Simulation summary

Compound, Space group, Case, Method, Remark, Result, experimental value
SrCu, R3̄m, -2% uniaxial strain along [0001], DFT (r2SCAN), -, "near-Fermi-level density of states (DOS, window half-width ≈ 0.2 eV) 0.537 states/eV per atom; mean carrier speed at the Fermi energy 5.142 10⁵ m/s; E(ε) − E(0) 1.389 meV per atom; uniaxial tensile stress (negative in compression) -0.702 GPa", -
Z phase (TaCrN), -, +0.5% biaxial strain in the (100) plane, hybrid DFT (HSE06), -, calculated band gap 0.00 eV, -
LaGa₂Si₂, P3̄m1, -, r2SCAN+rVV10, -, "near-Fermi-level density of states (DOS, window half-width ≈ 0.2 eV) 0.381 states/eV per atom", -
ZnAlSbTe, R3m, -, DFT-PBEsol, without LO-TO splitting, highest Γ-point phonon frequency 318 cm^-1, -
Y₃Zr, Pm3̄m, -, DFT (r2SCAN), -, atomic volume 29.8 Å³ per atom, -
B₇NP₆, I4̄m2, -, PET-OMAD-S (machine-learned potential), -, softest optical mode frequency at q = 0 (negative if unstable) 101.9 cm^-1, -
TiIr5P, P4/mmm, -, PET-OMat-S (machine-learned potential), without LO-TO splitting, highest Γ-point phonon frequency 346 cm^-1, -
AsOCl (arsenic oxychloride), P4/nmm, -, SevenNet-0+D3(BJ) (machine-learned potential), -, G_VRH 18.23 GPa; Young's modulus (Voigt–Reuss–Hill average) 47.30 GPa; C11 145.1 GPa; C12 106.5 GPa; C13 10.81 GPa; C33 15.55 GPa, -
Ga₂AlN₃, Cmc2₁, -, BEEF-vdW, -, atomic volume 11.5 Å³ per atom, -
V4Cr2N3, C2, -, PET-OMat-S (machine-learned potential), -, atomic volume 10.2 Å³ per atom, -
Ta₂GaC MAX phase, P6₃/mmc, +2.4% biaxial strain in the (0001) plane, HISS+SOC, -, "near-Fermi-level density of states (DOS, window half-width ≈ 0.2 eV) 0.348 states/eV per atom; E(ε) − E(0) 16.04 meV per atom; average in-plane normal stress (+ tensile, − compressive) 7.236 GPa", -
MgCdGe₂Bi₃As, P1, -, PET-OMat-S (machine-learned potential), -, incompressibility 33 GPa, -
PdCu₅, P6̄2m, -, r2SCAN+D3(BJ)-ATM, -, E_form -0.04 eV atom⁻¹, -
ordered Ta₀.₅Nb₀.₅W₀.₅Mo₀.₅, I4/mmm, "-1.5% biaxial strain in the (001) plane, other dimensions held", MACE-MPA-0 (machine-learned potential), -, "E(ε) − E(0) 16.17 meV per atom; average in-plane normal stress (+ tensile, − compressive) -10.59 GPa", -
ordered Mg₀.₅Hg₀.₅GeTe₂, P2/m, -, DFT-PBEsol, -, softest optical mode frequency at q = 0 (negative if unstable) 32.50 cm^-1, -
ordered In₀.₄Al₀.₆P, I4̄m2, -, PBE0, -, atomic volume 22.4 Å³ per atom, -
Ba₂YO₃F, P4/nmm, -, HSEsol, -, electron effective mass m* 0.66 m₀, -
Ba₂Au₂In, Immm, -, hybrid DFT (HSE06), -, atomic volume 31.3 Å³ per atom, -
Ca2ZnAl3, R-3m, -, DFT (r2SCAN), -, atomic volume 20.7 Å³ per atom, -
Ca₂HfS₄, I4/mmm, -, DFT-PBEsol, -, E_form -1.71 eV atom⁻¹, -
tetra-auricupride (AuCu), -, -, DFT (r2SCAN), -, a-axis lattice constant 2.808 Å; lattice parameter c 3.688 Å; mass per unit volume 14.88 g/cm3; mean nearest-neighbour distance 2.709 Å; shortest center-to-vertex distance in the Au coordination polyhedron 2.709 Å; largest Au–ligand distance in the first coordination shell 2.808 Å, "a = 2.8, c = 3.67 Å (X-ray diffraction); AuCu (tetra-auricupride, P4/mmm): density = 15.03 g/cm³"
InVO₄ (indium vanadate), Cmcm, "+1.6% uniaxial strain along [100], other dimensions held", DFT-PBEsol, -, softest optical mode frequency at q = 0 (negative if unstable) 102.0 cm^-1; mean electronic dielectric constant ε_∞ 4.164; zero-frequency electronic refractive index (directional average) 2.041, -
NiCu₂Al₃, P3̄m1, -, rSCAN, -, "near-Fermi-level density of states (DOS, window half-width ≈ 0.2 eV) 0.181 states/eV per atom", -
Al5As2Sb3, R3m, -, evGW@r2SCAN, -, calculated band gap 1.73 eV, -
Lu₂AgO₂, I4/mmm, -, r2SCAN-L, -, "near-Fermi-level density of states (DOS, window half-width ≈ 0.4 eV) 0.173 states/eV per atom", -
Mn₂AlPb, I4mm, -, hybrid DFT (HSE06), -, elastic Debye temperature θ_D 389.0 K, -
Zr₂HfGeO₈, I4̄, -, DFT (LDA), -, atomic volume 10.5 Å³ per atom, -
RbNa₂Bi, Fm3̄m, -, hybrid DFT (HSE06), -, atomic volume 32.3 Å³ per atom, -
Sr4Br3ClI4, P1, -, rVV10, -, calculated band gap 3.62 eV, -
Ti₂AuAgAl₂, P6̄m2, -, DFT-PBEsol, -, incompressibility 133 GPa, -
SnGe₄C, P3m1, -, DFT (r2SCAN), -, "near-Fermi-level density of states (DOS, window half-width ≈ 0.2 eV) 0.146 states/eV per atom", -
Mn₂FeAl, P4/mmm, -, DFT (r2SCAN), doubtful: it relaxed to a cell whose proportions differ from the given one's by over 8%, longitudinal wave speed c_L in a polycrystal 6.189 km/s; transverse elastic wave velocity in the polycrystal 3.511 km/s; elastic Debye temperature θ_D 489.3 K, -